beta-ZrNCl, at p = 4.5 GPa | LDA | calculated VBM–CBM gap 1.64 eV; vs lab value: ZrNCl (R-3m) at ambient pressure: band gap = 3.0 eV
Te1 Zn1 in P6$_{3}$mc | GGA-PBEsol (remark: doubtful: it includes the strain energy of another functional's geometry) | formation enthalpy -0.36 eV per atom; vs lab value: Te1 Zn1 (F-43m): formation enthalpy = -117.57 kJ/mol
SrPd2As2 in P4/mmm | GGA-PBE | lowest ω$_{opt}$(Γ) (< 0 if imaginary) 86.18 cm-1
Co3 Mo1 Rh3 Ti1 in P4mm | PET-OMat-S (machine-learned potential) | compression modulus 220 GPa